We ran PBE on Al<sub>2</sub>GaN<sub>3</sub> (Cm, no. 8) and found that its m<sub>h</sub>* (harmonic average over directions) is 0.628 m₀.

We ran r²SCAN on Lu<sub>8</sub>Te (P-62m, no. 189) (uniaxial strain ε = -3% along [11-20]) and found that its density of states within about 0.2 eV of the Fermi energy is 0.837 states/eV per atom, its strain energy E<sub>s</sub> is 7.289 meV/atom and its uniaxial stress (tension positive) is -2.769 GPa.

We ran PBEsol on B2 LiMg and found that its density of states within about 0.2 eV of the Fermi energy is 0.412 states/eV per atom and its average band velocity magnitude at E<sub>F</sub> is 8.959 10⁵ m/s.

When FeNaH<sub>4</sub> (Cmmm, no. 65) is calculated with rev-vdW-DF2, the density of states within about 0.2 eV of the Fermi energy is 0.510 states/eV per atom, the spin polarization P close to the Fermi level is -87.71 % and the largest local spin magnetic moment μ<sub>spin</sub> is 1.840 μB.

We ran PBEsol on Ag<sub>3</sub>Hg (Pm-3m, no. 221) (lattice parameters set to HgTi<sub>3</sub> values) and found that its density of states within about 0.2 eV of the Fermi energy is 0.247 states/eV per atom and its average band velocity magnitude at E<sub>F</sub> is 13.33 10⁵ m/s.

When Au<sub>2</sub>Cs<sub>2</sub>Br<sub>5</sub>Cl (Fmm2, no. 42) (biaxial ε<sub>∥</sub> = +3%, (001) plane) is calculated with HSE06@PBE, the calculated smallest direct gap is 1.552 eV.

We ran r²SCAN on a two-dimensional (2D) nanosheet of AlN and found that its electron affinity is 2.09 eV.

When ordered SnSe<sub>0.2</sub>Te<sub>0.8</sub> (I4/mmm, no. 139) is calculated with MACE-MPA-0 (machine-learned potential), the G<sub>VRH</sub> is 19.98 GPa, the Hill Young's modulus E<sub>H</sub> is 51.08 GPa, the elastic constant C<sub>11</sub> is 64.35 GPa, the elastic constant C<sub>12</sub> is 41.13 GPa, the elastic constant C<sub>13</sub> is 9.45 GPa and the elastic constant C<sub>33</sub> is 96.83 GPa.

When CuSnO<sub>2</sub> (P4mm, no. 99) is calculated with PBE+D3(BJ), the density ρ is 5.870 g/cm3, the avg. NN distance r<sub>NN</sub> is 2.031 Å, the length of lattice vector a is 3.850 Å and the average distance from the Cu site to its 4 nearest neighbors is 1.955 Å.

When delta-ZrH<sub>2</sub> is calculated with LDA, the density of states within about 0.2 eV of the Fermi energy is 0.473 states/eV per atom and the average band velocity magnitude at E<sub>F</sub> is 2.552 10⁵ m/s.

When TiCuAl (P3m1) is calculated with PBEsol, the elastic constant C<sub>44</sub> is 41.47 GPa, the ν<sub>VRH</sub> is 0.344, the polycrystalline P-wave velocity is 5.738 km/s, the transverse wave speed c<sub>T</sub> in a polycrystalline solid is 2.800 km/s and the Debye temperature from elastic constants is 384.8 K.

When C11b Ni<sub>2</sub>Ta (biaxial ε<sub>∥</sub> = +0.75%, (100) plane) is calculated with PBE, the density of states within about 0.2 eV of the Fermi energy is 0.462 states/eV per atom, the average band velocity magnitude at E<sub>F</sub> is 4.004 10⁵ m/s, the strain energy E<sub>s</sub> is 0.987 meV/atom and the average in-plane stress (σ<sub>xx</sub> + σ<sub>yy</sub>)/2 (tensile > 0) is 1.645 GPa.

We ran LDA on HfMo2ReS8 (P3m1) and found that its density of states within about 0.4 eV of the Fermi energy is 0.281 states/eV per atom and its largest local spin magnetic moment μ<sub>spin</sub> is 0.000 μB.

We ran PBEsol on YLaH<sub>6</sub>O<sub>6</sub> (P-6, no. 174) (biaxial ε<sub>∥</sub> = +1.2%, (0001) plane) and found that its electron effective mass m* is 0.55 m₀.

When ordered Cd<sub>0.5</sub>Mg<sub>0.5</sub>F<sub>2</sub> (Cmmm, no. 65) is calculated with PBEsol, the Debye temperature from elastic constants is 372.9 K.

When Ag5InAsO6 (P312) (+0.5% biaxial strain in the (0001) plane) is calculated with PBEsol, the length of lattice vector a is 5.593 Å, the c is 6.359 Å, the density ρ is 7.953 g/cm3, the avg. NN distance r<sub>NN</sub> is 2.054 Å, the minimum distance from In to its nearest neighbors is 2.188 Å and the longest In–neighbour distance in the first coordination sphere is 2.188 Å.

We ran LDA on A15 V3Ga (Pm-3n) and found that its density of states within about 0.2 eV of the Fermi energy is 1.942 states/eV per atom and its largest local spin magnetic moment μ<sub>spin</sub> is 0.000 μB.

We ran PBE on ordered Hf<sub>1.5</sub>Zr<sub>0.5</sub>N (Cc, no. 9) and found that its density ρ is 11.52 g/cm3, its avg. NN distance r<sub>NN</sub> is 2.240 Å, its length of lattice vector a is 6.547 Å, its unit-cell parameter b is 10.75 Å, its c is 6.284 Å and its β (conventional cell) is 121.4 °.

When NaLiSbNbO6 (R3) is calculated with SevenNet-l3i5+D3(BJ) (machine-learned potential) (remark: without LO-TO splitting), the maximum zone-center phonon frequency (no LO-TO splitting) is 845 cm⁻¹.

We ran r²SCAN on Al<sub>2</sub>Ga<sub>2</sub>GeO<sub>8</sub> (C2/m, no. 12) (lattice parameters set to Ga<sub>2</sub>Al<sub>2</sub>SiO<sub>8</sub> values) and found that its min. optical phonon freq. at Γ (imag. as negative) is 157.2 cm⁻¹, its average high-frequency dielectric constant is 3.245 and its n<sub>∞</sub> (orientational average) is 1.802.

We ran SevenNet-0 (machine-learned potential) on Ni<sub>3</sub>Pd<sub>2</sub>CoFe<sub>2</sub> (C2/m, no. 12) (biaxial ε<sub>∥</sub> = +0.8%, (010) plane) and found that its strain energy E<sub>s</sub> is 1.540 meV/atom and its average in-plane stress (σ<sub>xx</sub> + σ<sub>yy</sub>)/2 (tensile > 0) is 2.517 GPa.

When ordered GeSe<sub>0.5</sub>Te<sub>0.5</sub> (Pmn2<sub>1</sub>, no. 31) is calculated with HSE06@PBE, the calculated band gap is 0.77 eV.

We ran PBE on AuTe2Cl (Cmcm, #63) (+0.5% uniaxial strain along [100]) and found that its length of lattice vector a is 4.136 Å, its unit-cell parameter b is 12.54 Å, its c is 8.748 Å, its density ρ is 7.138 g/cm3, its avg. NN distance r<sub>NN</sub> is 2.851 Å and its minimum distance from Cl to its nearest neighbors is 3.243 Å. Experiment gives AuTe2Cl (Cmcm) a = 4.02, b = 11.867, c = 8.773 Å (diffraction, on the paper's own axes).

When rock-salt CdTe is calculated with PBEsol (remark: doubtful), the avg. NN distance r<sub>NN</sub> is 2.993 Å.

We ran LDA on Ga<sub>2</sub>In<sub>2</sub>N<sub>3</sub>Sb (P1, no. 1) and found that its density of states within about 0.2 eV of the Fermi energy is 0.202 states/eV per atom.

When rock-salt PbTe (Fm-3m, no. 225) is calculated with PBE0, the calculated smallest direct gap is 1.601 eV. Experiment gives it a smallest direct gap of 0.32 eV (rocksalt, 300 K).

We ran LDA on bixbyite La<sub>2</sub>O<sub>3</sub> and found that its calculated band gap is 3.32 eV. As measured, La2O3 (C-form, Ia-3) has an optical gap of 5.6 eV (film, onset of strong absorption, UV absorption edge).

When AuPd<sub>6</sub>Fe (P4/mmm, no. 123) (biaxial ε<sub>∥</sub> = +1%, (110) plane) is calculated with PBE, the density of states within about 0.2 eV of the Fermi energy is 0.989 states/eV per atom, the spin polarization P close to the Fermi level is -33.51 %, the largest local spin magnetic moment μ<sub>spin</sub> is 3.305 μB, the strain energy E<sub>s</sub> is 2.493 meV/atom and the average in-plane stress (σ<sub>xx</sub> + σ<sub>yy</sub>)/2 (tensile > 0) is 2.593 GPa.

We ran PBEsol on TiCoCuO<sub>4</sub> (Imma, no. 74) (biaxial ε<sub>∥</sub> = -1.5%, (001) plane) (remark: doubtful) and found that its calculated band gap is 0.47 eV.

When monoclinic InSe (C2/m) (+2.4% biaxial strain in the (001) plane) is calculated with PBE+D3(BJ), the min. optical phonon freq. at Γ (imag. as negative) is 43.50 cm⁻¹.

We ran PBE on Be<sub>2</sub>MgP<sub>2</sub> (P-3m1, no. 164) and found that its static dielectric constant ε<sub>0</sub> is 17.6.

When Si<sub>3</sub>GeN<sub>4</sub>SeO (P1, no. 1) (+1.5% (100) biaxial strain, out-of-plane dimension fixed) is calculated with PBE, the electron effective mass m* is 0.43 m₀.